| Crystal | Symmetry | Method | Result | experimental value |
|---|---|---|---|---|
| CuZnO$_{2}$ | P4/mmm, tetragonal | MACE-MPA-0 (machine-learned potential) | Hill-averaged shear modulus G$_{H}$ 38.70 GPa; VRH Young's modulus 108.4 GPa; c$_{11}$ 261.3 GPa; c$_{12}$ 118.6 GPa; c$_{13}$ 169.3 GPa; c$_{33}$ 192.2 GPa | - |
| CdAl$_{2}$HfO$_{6}$ | P-3m1, trigonal | DFT (LDA) | volume per atom 10.9 Å3/atom | - |
| LiYVO$_{4}$ | P4/nmm, tetragonal | PBE+U | formation energy from the elements -2.94 eV per atom | - |
| NiO | P4$_{2}$/mmc, tetragonal | PET-OMat-S (machine-learned potential) | c$_{44}$ 11.27 GPa; Voigt-Reuss-Hill Poisson ratio ν$_{VRH}$ 0.391; polycrystalline P-wave velocity 5.599 km s⁻¹; transverse acoustic velocity v$_{T}$ in polycrystalline form 2.367 km s⁻¹; Debye temperature Θ$_{D}$ from the average sound velocity 364.1 K | NiO (Fm-3m): longitudinal speed of sound = 6.58 km/s (298 K), transverse speed of sound = 3.68 km/s (293 K); NiO (NaCl-type, Fm-3m): Debye temperature = 595 K (T -> 0 K); NiO (R-3m): Poisson's ratio = 0.28 (single crystal, 298 K, Voigt-Reuss-Hill average of measured pseudocubic elastic constants) |